{"formula": "AlGe2TaO6", "sg": "Fm-3m", "case": "at 4 GPa", "xc": "PET-OMat-S (machine-learned potential)", "volume per atom [Å³ per atom]": 11.3}
{"formula": "F12GaRb4V", "sg": "P-3m1", "xc": "PET-MAD-S 1.6 (machine-learned potential)", "volume per atom [Å³ per atom]": 16.4}
{"formula": "CoMn", "sg": "Pm-3m", "case": "+1.5% biaxial strain in the (111) plane", "xc": "SCAN", "volume per atom [Å³ per atom]": 11.7}
{"formula": "CaO2RuSe", "sg": "P4/mmm", "xc": "SevenNet-l3i5 (machine-learned potential)", "volume per atom [Å³ per atom]": 16.3}
{"formula": "AlLaNbO6Pb", "sg": "I-4m2", "xc": "PBE", "volume per atom [Å³ per atom]": 12.3}
{"formula": "GaSbSe2Te", "sg": "R3m", "xc": "SevenNet-0+D3(BJ) (machine-learned potential)", "volume per atom [Å³ per atom]": 25.4}
{"formula": "titanium dioxide", "sg": "P42/nmc", "xc": "SevenNet-l3i5 (machine-learned potential)", "volume per atom [Å³ per atom]": 10.2, "experiment": "TiO2 (P42/mnm): volume = 10.38 Å³/atom (diffraction)"}
{"formula": "HfTa2TiSi4", "sg": "Pmmm", "case": "at 20 GPa", "xc": "PET-OMat-S (machine-learned potential)", "volume per atom [Å³ per atom]": 14.4}
{"formula": "CdSe5", "sg": "Pmn21", "xc": "PBE+D3(BJ)", "volume per atom [Å³ per atom]": 31.9}
{"formula": "NbS5Ta", "sg": "I4mm", "xc": "PBEsol", "volume per atom [Å³ per atom]": 33.6}
{"formula": "NiZr2", "sg": "I4/mcm", "case": "at 4 GPa", "xc": "EAM (force field)", "volume per atom [Å³ per atom]": 17.2, "experiment": "NiZr2 (I4/mcm) at ambient pressure: volume = 18.47 Å³/atom (diffraction)"}
{"formula": "CGe3PbSi3", "sg": "R3m", "case": "at 3 GPa", "xc": "GFN1-xTB (tight binding)", "volume per atom [Å³ per atom]": 20.5}
{"formula": "CNNbTa", "sg": "P3m1", "xc": "revPBE", "volume per atom [Å³ per atom]": 13.9}
{"formula": "As2MoP2W", "sg": "Cm", "case": "+1% uniaxial strain along [001]", "xc": "PBEsol", "volume per atom [Å³ per atom]": 15.7}
{"formula": "CrK8O6", "sg": "P63cm", "xc": "PBE+U", "volume per atom [Å³ per atom]": 21.3}
{"formula": "ordered Ga0.875Al0.125As", "sg": "P-4m2", "xc": "PBEsol", "volume per atom [Å³ per atom]": 22.7}
{"formula": "ordered GeS0.5Se0.5", "sg": "R-3m", "case": "at 2 GPa", "xc": "PBE+SOC", "volume per atom [Å³ per atom]": 20.7}
{"formula": "Ba2Bi2O2Se3", "sg": "C2/m", "case": "+1.5% uniaxial strain along [010]", "xc": "PBEsol", "volume per atom [Å³ per atom]": 26.3, "experiment": "unstrained Ba2Bi2O2Se3 (P21/c): volume = 26.45 Å³/atom (295 K, diffraction)"}
{"formula": "diiron silicide", "sg": "P63/mmc", "case": "at 3 GPa", "xc": "MACE-MPA-0 (machine-learned potential)", "volume per atom [Å³ per atom]": 11.0}
{"formula": "ordered Pd2Ge0.5Si0.5", "sg": "P-6m2", "case": "at 6 GPa", "xc": "MACE-MPA-0 (machine-learned potential)", "volume per atom [Å³ per atom]": 14.4}
{"formula": "hexagonal cadmium selenide", "xc": "PBE+D3", "volume per atom [Å³ per atom]": 28.8, "experiment": "volume = 28.05 Å³/atom (diffraction)"}
{"formula": "ZrNbCN", "sg": "P4/mmm", "case": "-0.5% uniaxial strain along [001]", "xc": "PBEsol", "volume per atom [Å³ per atom]": 11.5}
{"formula": "Ga3AlO6", "sg": "R3", "xc": "r²SCAN", "volume per atom [Å³ per atom]": 9.3}
{"formula": "In4Sb3As", "sg": "P-43m", "xc": "PET-OMat-S (machine-learned potential)", "volume per atom [Å³ per atom]": 34.8}
{"formula": "half-Heusler NiSbSc", "xc": "LAK", "volume per atom [Å³ per atom]": 19.5}
{"formula": "Fe3CoPd2", "sg": "P3m1", "xc": "PBEsol", "remark": "doubtful: the run may have ended in a false, metastable or unconverged electronic or spin state", "volume per atom [Å³ per atom]": 12.2}
{"formula": "AsSb", "sg": "R3m", "xc": "PBE+D3+SOC", "volume per atom [Å³ per atom]": 25.9, "experiment": "AsSb (R-3m): volume = 25.35 Å³/atom (diffraction)"}
{"formula": "Al2C2Ca3Hf3", "sg": "P-4m2", "case": "-0.5% uniaxial strain along [110]", "xc": "MACE-MPA-0 (machine-learned potential)", "volume per atom [Å³ per atom]": 20.2}
{"formula": "C5Hf4V", "sg": "R-3m", "xc": "PBEsol", "volume per atom [Å³ per atom]": 11.5}
{"formula": "HgZnS2", "sg": "P63mc", "case": "+2.4% uniaxial strain along [11-20]", "xc": "Stillinger-Weber (force field)", "volume per atom [Å³ per atom]": 22.5}
{"formula": "B2Ga3NP4", "sg": "R3m", "xc": "LDA", "volume per atom [Å³ per atom]": 14.6}
{"formula": "indium(I) iodide", "sg": "Cmcm", "xc": "LDA", "volume per atom [Å³ per atom]": 33.6, "experiment": "volume = 37.35 Å³/atom (diffraction)"}